DFT results

In the lab, CsICl2 (R-3m) shows a density of 3.86 g/cm³. DFT (PBE) predicts that CsICl2 (space group R-3m) has a ρ of 3.51 g/cm3, an energy above the convex hull of competing phases of -30 meV per atom and a cohesive energy of 2.38 eV atom⁻¹.
DFT (PBE) gives BeZrN₂ (space group #14) a ρ of 5.25 g/cm3, an energy above the convex hull of competing phases of 87 meV per atom and a cohesive energy of 6.37 eV atom⁻¹.
r2SCAN+rVV10 gives Cs₂TiS₄ (space group #15) a volume per atom of 28.4 Å³ per atom.
DFT (PBE) predicts that KLa₂TaO₆ (space group #14) has a ρ of 6.02 g/cm3, an energy above the convex hull of competing phases of 22 meV per atom and a cohesive energy of 6.64 eV atom⁻¹.
DFT (r2SCAN) gives Te₄O₁₁F₂ (space group #15) a formation enthalpy of -1.05 eV atom⁻¹.
r2SCAN+rVV10 predicts that La2GdO4Br (space group P4/mmm) has a formation enthalpy of -3.52 eV atom⁻¹.
r2SCAN+D4 predicts that Hg₃F₂ (space group #205) has a volume per atom of 22.5 Å³ per atom.
DFT (r2SCAN) predicts that ordered CoAs₁.₅P₁.₅ (space group #148) has a volume per atom of 15.7 Å³ per atom.
Experimentally, CuCrS2 (R3m) has a volume of 16.20 Å³/atom (4 K, diffraction). DFT (PBEsol) predicts that CuCrS₂ (space group #160) has a volume per atom of 15.3 Å³ per atom.
DFT (r2SCAN) predicts that KNaSiO₃ (space group #157) has a ρ of 2.53 g/cm3, an energy above the convex hull of competing phases of 110 meV per atom and a cohesive energy of 4.95 eV atom⁻¹.
PBE disordered spins, mean field predicts that MnFeBeB (space group #26) (transition: Curie) has a mean-field Curie temperature from disordered local moments of 1191 K.
DFT (r2SCAN) gives ZrRh₂Be (space group #225) a ρ of 8.82 g/cm3 and a N(EF) of 0.15 per eV per atom.
DFT (r2SCAN) predicts that KSb(AsO4)2 (space group R-3) has a volume per atom of 15.3 Å³ per atom.
r2SCAN+U gives NbVF₆ (space group #2) a formation enthalpy of -3.18 eV atom⁻¹.
DFT (r2SCAN) predicts that BaPa2O6 (space group P63/mcm) has a theoretical band gap of 3.55 eV.
r2SCAN+U predicts that CrTcSbO₆ (space group #113) has a maximum magnetic moment on an individual atom of 2.41 μ_B, a μ0M of 0.00 T and an energy advantage of parallel spin alignment over the best alternative arrangement of -68 meV per magnetic atom.
r2SCAN+U gives Rb₂MnBr₄ (space group #139) a maximum magnetic moment on an individual atom of 4.53 μ_B, a μ0M of 0.00 T and an energy advantage of parallel spin alignment over the best alternative arrangement of -26 meV per magnetic atom.
DFT (r2SCAN) predicts that MoIrPt (space group #62) has a theoretical band gap of 0.00 eV.
r2SCAN+U fit to orders gives CsFeO₂ (space group #9) (transition: Curie) a Weiss temperature θ from a fit to spin-configuration energies of -1449 K and a magnon bandwidth from energy mapping of 147 meV.
DFT (r2SCAN) gives Y₂CrRu₃ (space group #194) a magnetization M of 0.00 Bohr magnetons per atom.
r2SCAN+U predicts that Fe2BO4 (space group Fd-3m) has a magnetization M of 1.29 Bohr magnetons per atom.
DFT (PBE) gives CaSc₄Si₃ (space group #63) a volume per atom of 21.0 Å³ per atom.
HSEsol gives ordered Cd₀.₂₅Zn₀.₇₅Te (space group #121) a volume per atom of 29.4 Å³ per atom.
r2SCAN+U+rVV10 predicts that SrLaMnO₄ (space group #107) (remark: the magnetic order is undecided) has a magnetization M of 0.57 Bohr magnetons per atom.
DFT (r2SCAN) gives CaNpF6 (space group Pmn21) (remark: the magnetic order is undecided) a maximum magnetic moment on an individual atom of 2.60 μ_B, a μ0M of 0.34 T and an energy advantage of parallel spin alignment over the best alternative arrangement of 0.0 meV per magnetic atom.
DFT (r2SCAN) gives CoF₄ (space group #64) a volume per atom of 12.4 Å³ per atom.
r2SCAN+rVV10 gives Li₃VS₄ (space group #215) a ρ of 1.64 g/cm3, an energy above the convex hull of competing phases of 33 meV per atom and a cohesive energy of 3.99 eV atom⁻¹.
r2SCAN+rVV10 predicts that SrSe₁₁O₂₃ (space group #1) has a magnetization M of 0.00 Bohr magnetons per atom.
r2SCAN+rVV10 predicts that Th₂N₂Po (space group #139) has a formation enthalpy of -2.02 eV atom⁻¹.
DFT (r2SCAN) gives Y₁₂Ni₂Zn₅ (space group #71) a formation enthalpy of -0.23 eV atom⁻¹.
r2SCAN+rVV10 predicts that La2TeI2 (space group R-3m) has a volume per atom of 38.4 Å³ per atom.
hybrid DFT (HSE06) gives Sr₃S₂I₂ (space group #166) a theoretical band gap of 3.56 eV.